{"formula": "ordered ZnI2.5Cl0.5", "sg": "C2/c", "xc": "r2SCANh", "calculated band gap [eV]": 2.8}
{"formula": "MgIn2SnO6", "sg": "R3", "xc": "HSE06", "calculated least direct gap [eV]": 3.68, "density [g/cm³]": 6.52, "energy above competing phases [meV/atom]": 29}
{"formula": "YTh3In2", "sg": "Fmm2", "xc": "r2SCAN, quasi-harmonic to first order", "mean linear thermal expansion at 300 K by r2SCAN [10⁻⁶/K]": 11.8, "mean linear thermal expansion from 300 to 1000 K by r2SCAN [10⁻⁶/K]": 12.3, "mean Grüneisen parameter at 300 K by r2SCAN": 1.57, "thermal pressure coefficient at 300 K by r2SCAN [MPa/K]": 2.16}
{"formula": "TbOCl", "sg": "P4/nmm", "xc": "r2SCAN", "formation energy [eV/atom]": -3.5, "experimental value": "formation enthalpy = -981.8 kJ/mol (powder, average of published experimental values)"}
{"formula": "Zr4In2N", "sg": "I41/amd", "xc": "r2SCAN", "density [g/cm³]": 7.38, "energy above competing phases [meV/atom]": 52, "cohesive energy [eV/atom]": 5.45, "states at Fermi level [per eV per atom]": 0.42}
{"formula": "AlTiN2", "sg": "R-3m", "xc": "r2SCAN+rVV10, for the best-conducting or the mean polarisation", "photon energy at which transitions between bands give an ε2 of 1 for the best-conducting or the mean polarisation [eV]": 0.42, "energy of the lowest plasmon for the best-conducting or the mean polarisation [eV]": 2.15}
{"formula": "Li6CuB4O10", "sg": "P-1", "xc": "r2SCAN+U", "density [g/cm³]": 2.58, "energy above competing phases [meV/atom]": 6}
{"formula": "GeSb2B6N6Te", "sg": "P3", "xc": "rev-vdW-DF2", "volume [Å³/atom]": 16}
{"formula": "CdGa4ON4", "sg": "R3m", "xc": "r2SCAN", "electronic permittivity by r2SCAN": 5.63}
{"formula": "Tl3Ta2O6", "sg": "P63/mcm", "xc": "r2SCAN+rVV10", "volume [Å³/atom]": 17}
{"formula": "Tm2O3", "sg": "R-3c", "xc": "r2SCAN", "remark": "4f moments left out", "magnetic moment [μB/atom]": 0.0}
{"formula": "Ca2GaAlO5", "sg": "Ima2", "xc": "r2SCAN", "static dielectric constant": 14}